Simulation summary

With vdW-DF3-opt2, we obtain for TiS2 (P63mc) a mean density of states in a window of roughly ±0.2 eV centred on EF of 0.208 states/eV per atom. Calculations on LaPt4Al3 (R-3m, No. 166) (+2.25% biaxial strain in the (11-20) plane) with r²SCAN-L yield a mean density of states in a window of roughly ±0.2 eV centred on EF of 0.265 states/eV per atom. Calculations on Cu2CdSiSTe2Se (Cm) (+1.2% shear strain between [100] and [010]) with r²SCAN+SOC yield a calculated Eg (direct) of 0.588 eV. Calculations on In2AlP2Sb (Cm, No. 8) with GGA-PBEsol yield an isotropic shear modulus μ (Hill approximation) of 30.79 GPa, a Hill Young's modulus EH of 79.28 GPa, a ν (Hill average) of 0.288, a calculated Vickers hardness (empirical relation) of 4.649 GPa and a longitudinal wave velocity of the polycrystalline aggregate of 4.712 km s⁻¹. Calculations on SrAg5 (F-43m, No. 216) with PET-OMat-S (machine-learned potential) yield a lowest Γ-point phonon frequency excluding acoustic modes (imaginary reported as negative) of 44.41 1/cm. With r2SCAN meta-GGA, we obtain for NaInTe2 (C2, No. 5) a volume per atom of 33.2 Å³ per atom. Experiment gives NaInTe2 (I4/mcm) a volume of 31.53 Å³/atom (diffraction). Calculations on Ag2ZnGeS3Se (Cm, No. 8) with GGA-PBEsol yield a volume per atom of 21.6 Å³ per atom. With PET-OMat-S (machine-learned potential), we obtain for Pd4Ge (Cmmm, No. 65) a volume per atom of 16.3 Å³ per atom. With MACE-MPA-0 (machine-learned potential), we obtain for ZnRh2In (Fm-3m, No. 225) (on the lattice of FeRh2In) a lowest Γ-point phonon frequency excluding acoustic modes (imaginary reported as negative) of 151.6 1/cm. With GGA-PBEsol, we obtain for Ta10MoW (C2/m) (+0.75% biaxial strain in the (001) plane) (remark: without LO-TO splitting) a highest phonon wavenumber at q = 0 (without LO–TO splitting) of 200 1/cm. Calculations on KLaZr2O6 (P4/mmm, No. 123) with GGA-PBEsol yield a volume per atom of 13.9 Å³ per atom. Calculations on Ti2AgAl3 (P3m1, No. 156) with EAM (force field) yield a lowest Γ-point phonon frequency excluding acoustic modes (imaginary reported as negative) of 36.16 1/cm. Calculations on Ca2TlIO6 (R3, No. 146) with SevenNet-0 (machine-learned potential) (remark: without LO-TO splitting) yield a highest phonon wavenumber at q = 0 (without LO–TO splitting) of 624 1/cm. With HSE06 hybrid DFT, we obtain for TiRh2Al3 (P4/mmm, No. 123) a mean density of states in a window of roughly ±0.2 eV centred on EF of 0.291 states/eV per atom. Calculations on Fe2Co (Cmmm, No. 65) with PBEsol+SOC yield a net spin moment of 2.27 μB per atom. Calculations on Ag2SnSb (R3m, No. 160) with MS1 (remark: doubtful: it includes the strain energy of another functional's geometry) yield a formation enthalpy of 0.05 eV atom⁻¹.